First-principles data

We ran PBEsol on FeCo3Al2 (space group No. 123) and found that its lattice constant a is 2.824 Å, its lattice constant c is 8.437 Å, its density is 7.072 g/cm³, its mean distance to the nearest neighbour is 2.429 Å, its shortest distance from Al to its first shell of neighbours is 2.450 Å and its longest distance from Al to its first shell of neighbours is 2.469 Å.
We ran r2SCAN+rVV10 on GeBi2Te4 (space group No. 166) ([11-20] axis strained uniaxially by -1.2%) and found that its lattice constant a is 4.326 Å, its lattice constant c is 42.27 Å, its density is 7.331 g/cm³, its mean distance to the nearest neighbour is 3.017 Å, its shortest distance from Bi to its first shell of neighbours is 3.041 Å and its longest distance from Bi to its first shell of neighbours is 3.257 Å. When unstrained GeBi2Te4 (R-3m) is measured, a = 4.318, c = 41.217 Å (300 K, powder XRD). When unstrained GeBi2Te4 (hexagonal, R-3m) is measured, the density is 7.54 g/cm³ (experimental density).
When MnCr2GeSe6 (space group No. 146) is calculated with r2SCAN, the lattice constant a is 6.476 Å, the lattice constant c is 17.32 Å, the density is 5.585 g/cm³ and the mean distance to the nearest neighbour is 2.533 Å.
We ran PBEsol on Cu3Fe2Co (space group No. 6) (pressure: 2 GPa) and found that its lattice constant a is 2.439 Å, its lattice constant b is 4.107 Å, its lattice constant c is 6.716 Å, its density is 8.993 g/cm³, its mean distance to the nearest neighbour is 2.433 Å and its shortest distance from Fe to its first shell of neighbours is 2.425 Å.